DFT results

Mg2PN3 [Cmc2_1], uniaxial strain ε = -1% along [001] by SCAN+rVV10 => theoretical lowest direct band-gap energy E_dir 5.008 eV
BaTiO3 [R-3], on the lattice of BaZrO3 by r²SCAN => theoretical lowest direct band-gap energy E_dir 3.877 eV [measured: unstrained BaTiO3 (P4mm): smallest direct gap = 3.05 eV (298 K, optical absorption)]
PdIn2 [I4/mcm] by HSE06 (remark: without LO-TO splitting) => highest Γ-point phonon frequency 192 cm^-1
Cd2Pb3S2Te3 [R3m], at the lattice parameters of Cd2Hg3S2Te3 by r²SCAN => mean NN distance 2.769 Å, average of the 4 shortest interatomic distances from the Pb site 2.951 Å
ordered Si0.5Ge0.5O2 [Cc] by PET-OMat-S (machine-learned potential) => average volume per atom 16.2 Å³/atom
SrPb2SiCl2 [C2/m] by r²SCAN => ω_max(Γ) of the simulation cell 320.5 cm^-1
rock salt strontium oxide [Fm-3m], P = 12 GPa by PBEsol => average volume per atom 15.3 Å³/atom [measured: SrO (Fm-3m) at ambient pressure: volume = 14.99 Å³/atom (diffraction)]
silver gallium selenide [P4_2/m] by r²SCAN => theoretical density 4.459 g cm⁻³, mean NN distance 2.453 Å, unit cell dimension a 6.313 Å, unit-cell parameter c 6.271 Å [measured: AgGaSe2 (chalcopyrite, I-42d): density = 5.84 g/cm³ (X-ray)]
AgCd2AlSe4 [I-42m] by PET-OMAD-S (machine-learned potential) (remark: without LO-TO splitting) => highest Γ-point phonon frequency 339 cm^-1
LiNaMoSe4 [I-4] by r²SCAN50 => theoretical lowest direct band-gap energy E_dir 4.371 eV
LaYTa2O8 [P2], (001) plane strained biaxially by +2.4% by PBEsol (remark: without LO-TO splitting) => highest Γ-point phonon frequency 770 cm^-1
ordered Cd0.6Zn0.4Se0.4Te0.6 [R3m] by LDA => average volume per atom 28.7 Å³/atom
TlAlNAs [R3m] by PET-OMat-S (machine-learned potential) => formation energy per atom 0.00 eV/atom
ZrMo [P4/nmm] by HSE03 => theoretical band gap 0.00 eV
F [Cmce], at 3 GPa by r²SCAN+D3(BJ) (remark: without LO-TO splitting) => highest Γ-point phonon frequency 1013 cm^-1
LaCu2BiO2Se2 [P4mm] by MS-B86bl => formation energy per atom -1.24 eV/atom
NaCl2F [P4/mmm] by LDA => electron effective mass m* 0.44 m₀
RhNiZn2 [I4/mmm] by HSE06 => density of states within about 0.4 eV of the Fermi energy 0.280 states/eV per atom
Mn2SnNi9 [P-3m1] by MACE-MPA-0 (machine-learned potential) => Hill shear modulus 89.93 GPa, Young's modulus E in the Hill approximation 231.9 GPa, stiffness matrix element C11 324.3 GPa, stiffness matrix element C12 125.1 GPa, stiffness matrix element C13 104.6 GPa, stiffness matrix element C33 331.5 GPa
InGa3AsSb3 [R3m], -4.5% biaxial strain in the (0001) plane, other dimensions held by r²SCAN => mean NN distance 2.538 Å, shortest As nearest-neighbour distance 2.420 Å, maximum distance from As to its first-shell neighbors 2.496 Å
Sc6Ir3RuTl2 [I4mm] by PBEsol+DMFT => long-time d-shell moment in the paramagnet (maximum over sites) 0.046 μB, largest instantaneous d-shell moment m_inst 1.444 μB, mass enhancement m*/m 1.011
Ca2PF [Pmmn], +3% biaxial strain in the (001) plane by PBEsol => average volume per atom 21.4 Å³/atom
ordered TlOCl0.5I0.5 [Pmm2], (001) plane strained biaxially by +2.4% by r²SCAN+D3(BJ) => maximum distance from O to its first-shell neighbors 2.390 Å, ε⊥ (normal to the (001) plane) -2.541 %
Sc4Rh4Te3S [P-43m] by HSE12 (remark: doubtful: it includes the strain energy of another functional's geometry) => ΔE_mix vs. F-43m ScRhTe and F-43m ScRhS 35.79 meV per atom
CdZn3SeTeS2 [Pmm2] by r²SCAN => lowest optical phonon frequency at Γ (imaginary shown as negative) 47.96 cm^-1
CaPdO3 [P6322] by r²SCAN (remark: doubtful) => electron effective mass m* 2.12 m₀
LaRhPoO6 [P312] by PBEsol => formation energy per atom -1.63 eV/atom
HfRuCuSi2 [I-4m2] by TM => average volume per atom 14.3 Å³/atom
MgZr2C [R3m], at the lattice parameters of MgTi2C by PBEsol => density of states within about 0.2 eV of the Fermi energy 0.717 states/eV per atom, mean Fermi speed 2.929 10⁵ m/s, unscreened plasma energy averaged over polarisation directions 3.630 eV, ωp (basal plane) 3.831 eV, unscreened plasma frequency along c 3.192 eV, ρ × λ (directional average) 13.47 10⁻¹⁶ Ω m²
ZrWB4 [Immm] by r²SCAN => average volume per atom 9.4 Å³/atom
Al6P2AsSb3 [P3m1], (11-20) plane strained biaxially by +1.5% by r²SCAN => lowest optical phonon frequency at Γ (imaginary shown as negative) 38.24 cm^-1
Na2ZnGeTe4 [I-4] by PET-OMat-S (machine-learned potential) => lowest optical phonon frequency at Γ (imaginary shown as negative) 45.34 cm^-1